DFT results

At the r²SCAN+rVV10 level, CaB2F8 (P-3m1, No. 164) (+0.8% biaxial strain in the (0001) plane) (remark: doubtful) shows a hole eff. mass (directional harmonic avg.) of 6.680 m_e.
At the optB88-vdW level, InAl3STe5 (Cm, No. 8) (on the lattice of InSb3STe5) shows a theoretical Eg of 0.73 eV.
According to HSE06, MgHg2S3 (magnesium mercury sulfide) (Cm, No. 8) has a theoretical Eg of 1.38 eV.
At the HSE06 level, Pt5Ga3 intermetallic (Pbam, No. 55) shows a volume per atom of 14.8 Å³ per atom. Experimentally, Pt5Ga3 (Cmmm) has a volume of 14.74 Å³/atom (diffraction).
At the PBE0-1/3 level, Ba4Au2AsP (P2/m, No. 10) shows a theoretical direct gap Eg,dir of 2.070 eV.
According to LDA, Co3Cu intermetallic (P-6m2, No. 187) (+0.8% biaxial strain in the (0001) plane) has a density of states within about 0.2 eV of the Fermi energy of 0.997 states/eV per atom, a ⟨vF⟩ of 2.721 10⁵ m/s, an electron spin polarization in an energy window around EF of -60.78 % and a maximum local spin moment of 1.563 μB.
At the EAM (force field) level, Co4PdPt intermetallic (Cm, No. 8) shows a bulk modulus B of 199 GPa.
According to r²SCAN, Mn2B2Ge (Cmmm, No. 65) has a magnetization M of 0.54 μB/atom.
According to r²SCAN, TiTaNbMo6 intermetallic (P312, No. 149) (+1.5% biaxial strain in the (0001) plane, other dimensions held) has a density of states within about 0.2 eV of the Fermi energy of 0.717 states/eV per atom, an energy difference ΔE with respect to the unstrained lattice of 10.69 meV per atom and a mean biaxial stress (tension positive) of 7.297 GPa.
At the SevenNet-0 (machine-learned potential) level, La2MnCo3As4 (lanthanum manganese cobalt arsenide) (P-4m2, No. 115) shows a lowest zone-center optical phonon frequency (negative if imaginary) of 63.15 cm⁻¹.
At the B3PW91 level, BFO (BiFeO3) (P4mm, No. 99) (-1.2% uniaxial strain along [110]) shows a maximum local spin moment of 4.024 μB. In experiments on unstrained BiFeO3 (R3c), the ordered moment is 3.75 μB (for Fe).
According to HSE06, Ni12AlSi3 (nickel aluminum silicide) (P4/mmm, No. 123) has a volume per atom of 10.5 Å³ per atom.
At the r²SCAN level, A15 Cr3Pt (Pm-3n, No. 223) (at 10 GPa) shows a unit cell dimension a of 4.579 Å, a density of 12.14 g/cc, an average distance from each atom to its closest neighbor of 2.357 Å, a minimum distance from Cr to its nearest neighbors of 2.289 Å, a largest Cr–ligand distance in the first coordination shell of 2.804 Å and a volume change of -3.225 %. When Cr3Pt (A15, Pm-3n) at ambient pressure is measured, a = 4.706 Å.
At the MACE-MPA-0 (machine-learned potential) level, Cs2MgGe (Cmcm) shows an enthalpy of formation of -0.04 eV per atom.
According to LAK, Pt5CuP (P4/mmm) has a density of states within about 0.2 eV of the Fermi energy of 0.709 states/eV per atom.
According to r²SCAN, Fe8Co4SnGe3 (P-43m) has a bulk modulus B of 166 GPa.
At the LAK level, YCoFeGe2 (yttrium cobalt iron germanide) (I-4m2, No. 119) shows a theoretical Eg of 0.00 eV.
According to PBEsol, MgHg4S2Se3 (R3m) (-2.25% biaxial strain in the (0001) plane) has an energy difference ΔE with respect to the unstrained lattice of 7.583 meV per atom and a mean biaxial stress (tension positive) of -1.962 GPa.
At the LDA (VWN) level, SbPSe (P4/nmm, No. 129) (remark: doubtful) shows a density of states within about 0.2 eV of the Fermi energy of 0.465 states/eV per atom.
According to PET-OMat-S+D3(BJ) (machine-learned potential), LiH3O2 (C2/m, No. 12) (+1.5% biaxial strain in the (001) plane) has an energy difference ΔE with respect to the unstrained lattice of 0.517 meV per atom and a mean biaxial stress (tension positive) of 0.750 GPa.
According to WC, Ga2BP2As (I-4m2, No. 119) has a volume per atom of 18.0 Å³ per atom.
At the rev-vdW-DF2 level, HfTa2Te6 (C2/m) (at 2 GPa) shows a volume per atom of 26.2 Å³ per atom.
According to evGW0@r²SCAN, CH2Br2 (C2/c, No. 15) has a theoretical Eg of 7.63 eV.
According to r²SCAN, yttrium oxytelluride (Y2O2Te) (I4/mmm, No. 139) has a unit cell dimension a of 3.924 Å, a c of 12.46 Å, a density of 5.839 g/cc, an average distance from each atom to its closest neighbor of 2.480 Å, a minimum distance from Y to its nearest neighbors of 2.240 Å and a largest Y–ligand distance in the first coordination shell of 2.240 Å.